| Crystal | Space group | System | Theory | Calculated Eg^G₀W₀ [eV] | measured |
|---|---|---|---|---|---|
| orthorhombic Ba₂SiS₄ | Pnma, No. 62 | - | G0W0@r2SCAN | 4.88 | - |
| rhombohedral Cd₅SeS₄ | R3m, No. 160 | - | G0W0@r2SCAN | 1.98 | - |
| orthorhombic Cd₂OS | Pna2₁, No. 33 | - | G0W0@r2SCAN | 1.71 | - |
| trigonal TlPt₂S₃ | P-3m1, No. 164 | - | G0W0@r2SCAN | 1.33 | - |
| NaTl(SO4)2 | C2/m | - | G0W0@r2SCAN | 4.91 | - |
| AgCuAl2S4 | I-42m | - | G0W0@r2SCAN | 2.53 | - |
| orthorhombic SrSnO₂ | Pmmn, No. 59 | atoms: as cut | G0W0@r2SCAN | 2.43 | - |
| AgTaWO6 | R3 | - | G0W0@r2SCAN | 3.30 | - |
| trigonal InSiSe₃ | P-31m, No. 162 | - | G0W0@r2SCAN | 1.87 | - |
| monoclinic SrCa₄O₅ | C2/m, No. 12 | - | G0W0@r2SCAN | 6.28 | - |
| monoclinic NaPb₂IO₆ | P2₁/c, No. 14 | - | G0W0@r2SCAN | 4.90 | - |
| cubic double perovskite Ba₂ScTaO₆ | - | atoms: as cut | G0W0@r2SCAN | 5.21 | band gap 4.66 eV (powder, diffuse reflectance) |
| cubic pyrochlore Cd₂Nb₂O₇ | - | - | G0W0@r2SCAN | 3.60 | - |
| tetragonal Sc₃InS₆ | I4₁/amd, No. 141 | - | G0W0@r2SCAN | 2.32 | - |
| orthorhombic Cs₃(CO₃)Cl | Pnma, No. 62 | - | G0W0@r2SCAN | 5.74 | - |
| CaLu2O4 | Pnma | - | G0W0@r2SCAN | 6.16 | - |
| chalcopyrite AgGaTe₂ | - | - | G0W0@r2SCAN | 1.28 | band gap 1.32 eV (chalcopyrite, direct) |
| monoclinic BaZn(SeO₃)₂ | P2₁/c, No. 14 | - | G0W0@r2SCAN | 6.53 | BaZn(SeO3)2 (monoclinic): optical gap 3.8 eV |
| tetragonal LiAlTe₂ | I-42d, No. 122 | - | G0W0@r2SCAN | 3.74 | - |
| K2HgO2 | I4/mmm | - | G0W0@r2SCAN | 4.26 | - |
| orthorhombic InGa₂AlO₆ | Pna2₁, No. 33 | - | G0W0@r2SCAN | 4.97 | - |
| BaSb2O6 | P-31m | - | G0W0@r2SCAN | 5.71 | - |
| Bi3W2SbO12 | P1 | - | G0W0@r2SCAN | 3.15 | - |
| Al2Si2O7 | C2/c | - | G0W0@r2SCAN | 8.88 | - |